Compound	Symmetry	experimental value	Functional	Remark	E<sub>form</sub> [eV/atom]
YSc<sub>3</sub>C<sub>2</sub>Se<sub>2</sub>	P3m1, no. 156	-	LDA	doubtful: it includes the strain energy of another functional's geometry	-1.2
Sc<sub>3</sub>PtGa<sub>5</sub>	P-62m, no. 189	-	r2SCAN+D3(BJ)	-	-0.9
RbICl<sub>2</sub> (rubidium dichloroiodide)	P6<sub>3</sub>/mmc, no. 194	RbICl2 (Pnma): formation enthalpy = -491.3 kJ/mol (powder, reaction calorimetry with aqueous silver nitrate)	SCAN+rVV10	doubtful: it includes the strain energy of another functional's geometry	-1.4
SnSi4C5	I-4m2	-	PBEsol	-	0.0
Sc<sub>6</sub>Co<sub>4</sub>NiPd	I4/mmm, no. 139	-	HSE06	-	-0.6
In<sub>4</sub>Ga<sub>3</sub>P<sub>3</sub>As<sub>4</sub>	R3m, no. 160	-	r2SCAN	-	-0.4
Ag2ZnSn	I-4m2	-	optB88-vdW	-	0.1
Al$_{2}$GaInSb$_{3}$As	Cm	-	HSE06	-	0.0